When tin on the germanium site (Sn_Ge) in zirconium nickel germanide (Zr4NiGe) [I422, No. 97] (substituted fraction x = 1/4) is calculated with r2SCAN meta-GGA, the unit-cell parameter a is 6.641 Å, the cell length c is 5.342 Å, the average distance from the dopant site to its 10 nearest neighbors is 2.871 Å and the atomic volume change ΔΩ/Ω0 is 1.902 %.
When calcium on the magnesium site (Ca_Mg) in NiAs-type MgTe (substituted fraction x = 1/24) is calculated with r2SCAN meta-GGA, the unit-cell parameter a is 4.218 Å, the cell length c is 6.904 Å, the average distance from the dopant site to its 6 nearest neighbors is 3.083 Å and the atomic volume change ΔΩ/Ω0 is 1.057 %.
We ran r2SCAN meta-GGA on gallium on the zinc site (Ga_Zn) in Sc4Ir2PdZn intermetallic [R-3m, No. 166] (substituted fraction x = 1/4) and found that its unit-cell parameter a is 4.603 Å, its cell length c is 22.59 Å, its average distance from the dopant site to its 8 nearest neighbors is 2.841 Å and its atomic volume change ΔΩ/Ω0 is 0.222 %.
When scandium on the zirconium site (Sc_Zr) (14-fold site) in Zr3Pt5 intermetallic [P4/mmm, No. 123] (substituted fraction x = 1/12) is calculated with r2SCAN meta-GGA, the unit-cell parameter a is 3.493 Å, the cell length c is 11.64 Å, the average distance from the dopant site to its 14 nearest neighbors is 3.069 Å and the atomic volume change ΔΩ/Ω0 is -0.259 %.
We ran r2SCAN meta-GGA on palladium sulfide (Pd3S) [Cmcm, No. 63] and found that its unit-cell parameter a is 7.361 Å, its lattice parameter b is 5.352 Å and its cell length c is 6.407 Å.
We ran r2SCAN meta-GGA on Be substituting for Mn in MnB [Cmcm] (1 in 12) and found that its unit-cell parameter a is 2.977 Å, its lattice parameter b is 7.580 Å, its cell length c is 2.933 Å, its average distance from the dopant site to its 7 nearest neighbors is 2.195 Å and its atomic volume change ΔΩ/Ω0 is -0.823 %.
When Au4Cu intermetallic [C2/m, No. 12] is calculated with r2SCAN meta-GGA, the unit-cell parameter a is 9.384 Å, the lattice parameter b is 3.741 Å and the cell length c is 6.635 Å.
We ran r2SCAN meta-GGA on As substituting for S in Cu3SbS4 [P-43m] (6.25% As) and found that its unit-cell parameter a is 5.383 Å, its average distance from the dopant site to its 4 nearest neighbors is 2.399 Å and its atomic volume change ΔΩ/Ω0 is 0.692 %.
We ran HSE06 hybrid DFT on Nb substituting for Ti in Tl3TiOF5 [P1] (1 in 4) and found that its unit-cell parameter a is 6.133 Å, its lattice parameter b is 6.329 Å, its cell length c is 6.673 Å, its average distance from the dopant site to its 6 nearest neighbors is 2.025 Å and its atomic volume change ΔΩ/Ω0 is 1.019 %.
We ran r2SCAN+D3(BJ) on vanadium on the tantalum site in tantalum palladium sulfide (Ta2PdS6) [C2/m, No. 12] (25% V doping) and found that its unit-cell parameter a is 11.81 Å, its lattice parameter b is 3.226 Å, its cell length c is 9.882 Å, its average distance from the dopant site to its 7 nearest neighbors is 2.422 Å and its atomic volume change ΔΩ/Ω0 is -2.448 %.
When aluminum on the zinc site (Al_Zn) (site 1 of 3) in strontium zinc silicide (Sr4Zn3Si) [Pmm2, No. 25] (substituted fraction x = 1/12) is calculated with r2SCAN meta-GGA, the unit-cell parameter a is 4.408 Å, the lattice parameter b is 4.683 Å, the cell length c is 11.95 Å, the average distance from the dopant site to its 2 nearest neighbors is 2.574 Å and the atomic volume change ΔΩ/Ω0 is 0.570 %.
When L21 FeCo2Si is calculated with DFT (PBEsol), the unit-cell parameter a is 5.545 Å, the density ρ is 7.862 g/cm3, the mean distance to the closest neighbouring atom is 2.401 Å and the average nearest-neighbor distance around Si (CN = 8) is 2.401 Å. In experiments on FeCo2Si (Fm-3m), a = 5.64 Å (L2_1 Heusler, powder X-ray diffraction).
We ran r2SCAN+D3(BJ) on vanadium oxide (V2O5) [P1, No. 1] and found that its unit-cell parameter a is 7.433 Å, its lattice parameter b is 7.443 Å and its cell length c is 7.432 Å.
When iron on the aluminum site (Fe_Al) (site 4 of 4) in In2Al4N3P3 [P3m1, No. 156] (substituted fraction x = 1/12) is calculated with r2SCAN meta-GGA, the unit-cell parameter a is 3.615 Å, the cell length c is 17.87 Å, the average distance from the dopant site to its 4 nearest neighbors is 2.279 Å and the atomic volume change ΔΩ/Ω0 is -0.452 %.
When Sn2Cd3SeTe4 [I4/mmm, No. 139] is calculated with r2SCAN meta-GGA, the unit-cell parameter a is 4.361 Å, the cell length c is 30.27 Å, the density ρ is 6.714 g/cm3, the mean distance to the closest neighbouring atom is 2.940 Å and the average nearest-neighbor distance around Cd (CN = 6) is 3.067 Å.
When cubic elpasolite Cs2KInCl6 is calculated with r2SCAN meta-GGA, the unit-cell parameter a is 10.97 Å.